Simulation summary

RuIr in P-6m2 | PET-OMAD-S (machine-learned potential) | ΔE_f: -0.02 eV per atom
SnSi5Ge5C in Pm, +2% strain applied along the [100] axis | DFT (PBEsol) | volume: 20.4 Å^3/atom
MnFeCo2Ni4 in C2/m | MEAM (force field) | lowest optical-branch frequency at the BZ center (negative for an imaginary mode): 133.7 cm⁻¹
rocksalt CrN in Fm-3m | PET-OMat-S (machine-learned potential) (remark: not the ground state) | volume: 8.8 Å^3/atom; vs measured: volume = 8.92 Å³/atom (diffraction)
WVO4 in Cmmm, ferromagnetic | DFT (PBE) | volume: 10.9 Å^3/atom
W2MoCrN4 in Cm | DFT (PBE) (remark: doubtful) | cell parameter a: 12.24 Å | unit-cell parameter b: 2.831 Å | unit cell dimension c: 4.910 Å | ρ: 12.17 g/cm^3 | average nearest-neighbor distance: 2.109 Å | conventional unit cell angle β: 113.5 °
InGa3Al2N6 in P3m1, +2.4% biaxial strain parallel to (0001) | HSE06@PBE | calculated lowest direct bandgap: 2.005 eV
WMo3O12 in Pm, +2.25% shear strain between [100] and [001] | rev-vdW-DF2 | strain energy: 0.785 meV per atom | shearing stress: 0.858 GPa
GaAl2N3 in P3m1, -2% biaxial strain parallel to (0001) | DFT (PBE) | conduction-band effective mass: 0.29 m₀
Zn3SSe2 in I-4m2, -2% strain applied along the [001] axis | Stillinger-Weber (force field) | lowest optical-branch frequency at the BZ center (negative for an imaginary mode): 93.25 cm⁻¹
Sr3Ru2SnO9 in P4/mmm, -1% biaxial strain parallel to (110) | DFT (PBE) | net spin moment: 0.27 μB per atom
ordered PbS0.5Se0.5 in P4/nmm | DFT-LDA (remark: doubtful: it includes the strain energy of another functional's geometry) | ΔE_f: -0.52 eV per atom